Calculated properties

cubic mercuric fluoride by r2SCAN meta-GGA → bulk elastic modulus 105 GPa; vs experiment: bulk modulus 94.4 GPa (powder, high-pressure X-ray diffraction)
monoclinic Al1 In1 N3 Y1 (space group P21, monoclinic) by MACE-MPA-0 (machine-learned potential) → bulk elastic modulus 126 GPa
rhombohedral Al1 Bi2 In3 P2 (space group R3m, rhombohedral) by SevenNet-l3i5 (machine-learned potential) → bulk elastic modulus 40 GPa
orthorhombic Ag1 Au1 Cu2 (space group Pmm2, orthorhombic) by SevenNet-0 (machine-learned potential) → bulk elastic modulus 117 GPa